- Al₃Ga₅N₄P₄ (space group R3m): optB88-vdW (remark: doubtful: it includes the strain energy of another functional's geometry) E_f -0.51 eV/atom
- paraelectric TaLiO₃: HSE06 calculated band-gap energy 4.76 eV [observed: TaLiO3 (R3c): band gap 4.71 eV (UV absorption edge)]
- TaSe₂ (space group Fmm2): r²SCAN+D3(BJ)-ATM average DOS within approximately ±0.2 eV of the Fermi level 0.772 states/eV per atom, mean magnitude of the group velocity on the Fermi surface 2.713 10⁵ m/s
- K2CdGe (space group Cmcm): SevenNet-0 (machine-learned potential) Hill-averaged shear modulus G_H 7.20 GPa, Hill Young's modulus E_H 18.40 GPa, Poisson's ratio (Voigt–Reuss–Hill average) 0.278, polycrystalline longitudinal elastic wave velocity v_l 2.716 km s⁻¹, aggregate shear-wave velocity V_S 1.505 km s⁻¹, Debye temperature derived from elastic moduli 153.5 K
- SnTl₂Se₃ (space group P1̄): PET-OMAD-S (machine-learned potential) frequency of the lowest Γ-point optical mode (negative values denote imaginary frequencies) 18.18 cm-1
- Hf₂PbBaO₆ (space group Pmm2): GGA-PBEsol (remark: doubtful) direction-averaged hole mass m_h (harmonic mean) 1.587 mₑ
- Li3TaO4 (space group I-43m): GW (G0W0@r²SCAN) calculated E_g^dir 6.942 eV, optical transition energy (median) 12.07 eV [observed: Li3TaO4 (alloy, Fm-3m): smallest direct gap 4.95 eV (diffuse reflectance)]
- Cu₂SrO₃ (space group Pmmn): HSE06 calculated band-gap energy 0.00 eV
- FeTl₂Se₂ (space group Ibam), using the K₂FeSe₂ cell parameters: HSE06 total magnetic moment per atom 0.80 Bohr magnetons per atom
- theta-TaN (space group P6̄m2), ε_biax = -3.6% in the (101̄0) plane: r²SCAN lattice parameter c 2.781 Å, density 15.86 g cm⁻³, average nearest-neighbor distance 2.170 Å, shortest Ta–neighbor distance in the first coordination shell 2.170 Å, longest center-to-vertex distance in the Ta coordination polyhedron 2.208 Å, strain component in the direction normal to (101̄0) 1.995 % [observed: unstrained TaN (P-6m2): a = 2.934, c = 2.883 Å (powder XRD refinement); unstrained TaN (phase not stated): density 14.1 g/cm³ (X-ray density)]
- Mn₂CrMgB₄ (space group Pmmm): r²SCAN (remark: doubtful: it includes the strain energy of another functional's geometry) E_f -0.23 eV/atom
- Sc₂TlRbSe₄ (space group P6̄m2): GAM c13 20.27 GPa, c33 70.87 GPa, c44 17.67 GPa, Poisson's ratio (Voigt–Reuss–Hill average) 0.265, polycrystalline longitudinal elastic wave velocity v_l 3.561 km s⁻¹, aggregate shear-wave velocity V_S 2.015 km s⁻¹
- scheelite-type WBaO₄ (space group I4₁/a), (100) biaxial strain, ε_∥ = +2%, ε_⊥ = 0: r²SCAN calculated E_g^dir 5.142 eV
- Ag₂Ta₃ (space group I4/mmm): vdW-DF3-opt1 average DOS within approximately ±0.2 eV of the Fermi level 0.621 states/eV per atom
- SnO2 (space group Fd-3m), +3% shear strain between [110] and [001]: GLLB-SC calculated band-gap energy 4.38 eV [observed: unstrained SnO2 (tetragonal): band gap 3.6 eV (bulk value)]
- beta-PbO₂, ε_biax = +3% in the (001) plane: r²SCAN lattice parameter a 5.143 Å, lattice parameter c 3.334 Å, density 9.008 g cm⁻³, average nearest-neighbor distance 2.174 Å, shortest Pb–neighbor distance in the first coordination shell 2.174 Å, longest center-to-vertex distance in the Pb coordination polyhedron 2.241 Å [observed: unstrained PbO2 (rutile, P42/mnm): a = 4.93, c = 3.37 Å; unstrained PbO2 (β, P42/mnm): density 9.375 g/cm³ (single crystal)]
- Cd₆Se₅Te (space group C2/m), at 2 gigapascals: r²SCAN average DOS within approximately ±0.4 eV of the Fermi level 0.197 states/eV per atom
- C₂H₈FN₄O₄P (space group Cc), under uniaxial strain of -1.6% in the [001] direction: rVV10 (remark: doubtful) average electron effective mass 3.33 mₑ
- Rh₃Mn₂Sb (space group P3̄m1), ε_biax = +3% in the (0001) plane: r²SCAN V/N 15.6 Å^3/atom
- Pb₂Zr₃HfAs₂ (space group P3̄m1), P3̄m1 ordering, 0% unlike pairs: GGA-PBEsol V/N 22.1 Å^3/atom
- Bi₂FeBa₇O₂ (space group I4/mmm): MACE-MPA-0 (machine-learned potential) (remark: without LO-TO splitting) top zone-centre optical mode 160 cm-1
- InPt₂Ca₂ (space group C2/c), ε_biax = +1% in the (100) plane: GGA-PBEsol average DOS within approximately ±0.2 eV of the Fermi level 0.354 states/eV per atom, ΔE vs. the undeformed cell 1.532 meV atom⁻¹, half-trace of the in-plane stress tensor (compression negative) 1.093 GPa
- ZrLu₂CaO₆ (space group R3): r²SCAN E_f -3.72 eV/atom
- SnGa₃Cu₂ (space group Cmmm): r²SCAN+SOC average DOS within approximately ±0.2 eV of the Fermi level 0.369 states/eV per atom
- Ag₂Te₂S (space group C2/m), under uniaxial strain of +3% in the [010] direction: GGA-PBEsol V/N 26.2 Å^3/atom
- CoNiCl6 (space group R-3m): LDA (remark: doubtful: it includes the strain energy of another functional's geometry) total energy with respect to the P3̄1m-ordered phase 1.054 meV atom⁻¹
- AuRuSc₂ (space group Fm3̄m): GGA-PBEsol average DOS within approximately ±0.4 eV of the Fermi level 0.558 states/eV per atom
- Ni4Ru3Al (space group Pmmm): r²SCAN lattice parameter a 3.637 Å, lattice parameter b 3.639 Å, lattice parameter c 7.261 Å, density 9.762 g cm⁻³, average nearest-neighbor distance 2.564 Å, shortest Al–neighbor distance in the first coordination shell 2.571 Å
- Al₅Co₄Ta (space group P4/mmm): r²SCAN+rVV10 E_f -0.48 eV/atom
- GaCo₄ (space group I4/m), ε_biax = -1.2% in the (001) plane: GGA-PBEsol strain component in the direction normal to (001) 1.584 %
- PdNa₂Se₂ (space group Cmc2₁): HISS calculated band-gap energy 1.97 eV
- SnTiZrS₆ (space group R3̄), R3̄ ordering, 100% unlike pairs: r²SCAN+D3(BJ) average electron effective mass 0.76 mₑ